CH4 [I-43m] (at 1 GPa) was studied in TPSSh, where its calculated minimum vertical band gap equals 9.583 eV.
Within MS-B86bl, tetragonal W$_5$Mn$_3$ [No. 139] is found to have a density of states N(E) averaged over approximately E$_F$ ± 0.2 eV of 0.941 states/eV per atom, a spin polarization ratio near the Fermi energy of -4.00 % and a maximum local spin moment of 1.473 Bohr magnetons.
tetragonal Fe$_6$GaCd [No. 123] was studied in HSE (remark: doubtful: it relaxed to a cell whose proportions differ from the given one's by over 8%), where its density of states N(E) averaged over approximately E$_F$ ± 0.2 eV equals 0.246 states/eV per atom, its spin polarization ratio near the Fermi energy equals 0.38 %, its modulus of rigidity (Hill average) equals 53.49 GPa, its polycrystalline Young's modulus (Hill) equals 140.4 GPa, its elastic constant C$_{11}$ equals 225.1 GPa and its elastic constant C$_{12}$ equals 31.36 GPa.
Within HSEsol, trigonal zirconium(IV) molybdate [No. 164] is found to have a calculated minimum vertical band gap of 4.618 eV.
Within GGA-PBEsol, cubic rubidium chloride [No. 225] (lattice fixed to that of KCl) (remark: without LO-TO splitting) is found to have a highest optical phonon frequency at Γ of 156 cm^-1. Experiment gives RbCl (Fm-3m) a highest zone-centre phonon of 118 cm⁻¹ (film, far-infrared transmission).
CaCoSb2 [P4/nmm] (at 4 GPa) was studied in r²SCAN (remark: doubtful), where its volume per atom equals 21.9 A^3/atom.
Within N12-SX, AcCuTeO6 [P312] is found to have a maximum local spin moment of 1.054 Bohr magnetons.
cubic NiCo [No. 221] was studied in SCAN+rVV10, where its ΔE$_f$ equals 0.05 eV per atom.
IrAuF6 [R-3] was studied in MACE-MPA-0 (machine-learned potential) (remark: without LO-TO splitting), where its highest optical phonon frequency at Γ equals 519 cm^-1.
Within r²SCAN, orthorhombic Cu$_2$HgSiO$_4$ [No. 31] (-2.25% [010] uniaxial strain, lateral dimensions fixed) is found to have a ⟨d$_{NN}$⟩ of 1.800 Å, a shortest center-to-vertex distance in the Cu coordination polyhedron of 1.962 Å and a maximum distance from Cu to its first-shell neighbors of 2.176 Å.
Within GGA-PBEsol, tetragonal CoPt$_4$Ni$_3$ [No. 139] is found to have an a of 3.784 Å, a unit-cell edge length c of 14.38 Å, a crystallographic density D$_x$ of 16.38 g/cm^3, a ⟨d$_{NN}$⟩ of 2.604 Å, a shortest center-to-vertex distance in the Pt coordination polyhedron of 2.604 Å and a maximum distance from Pt to its first-shell neighbors of 2.676 Å.
Within GGA-PBEsol, cubic Sc$_3$Sn [No. 221] is found to have a crystallographic density D$_x$ of 4.792 g/cm^3, a ⟨d$_{NN}$⟩ of 3.144 Å, an a of 4.446 Å and an avg. NN distance at the Sc site (12 neighbors) of 3.144 Å.
Within MACE-MPA-0 (machine-learned potential), tetragonal Mg$_2$HfGa [No. 123] is found to have a bulk modulus B$_0$ of 66 GPa.
Within r2SCAN+rVV10, rhombohedral Ge$_2$Se$_3$ [No. 148] is found to have a density of states N(E) averaged over approximately E$_F$ ± 0.2 eV of 0.571 states/eV per atom.
Within optB86b-vdW, tetragonal HfZrCN [No. 99] is found to have an optical reflectance for 589 nm light of 33.26 %, a refractive index at 589 nm of 1.712, an imaginary refractive index (589 nm) of 1.705, a refractive index at 193 nm of 2.223 and an imaginary refractive index (193 nm) of 1.887.
orthorhombic Fe$_2$CoNiB$_4$ [No. 38] ((010)-plane biaxial strain: +1%) was studied in GGA-PBEsol, where its a equals 6.073 Å, its b lattice parameter equals 2.796 Å, its unit-cell edge length c equals 7.300 Å, its crystallographic density D$_x$ equals 7.303 g/cm^3, its ⟨d$_{NN}$⟩ equals 1.968 Å and its shortest center-to-vertex distance in the B coordination polyhedron equals 1.840 Å.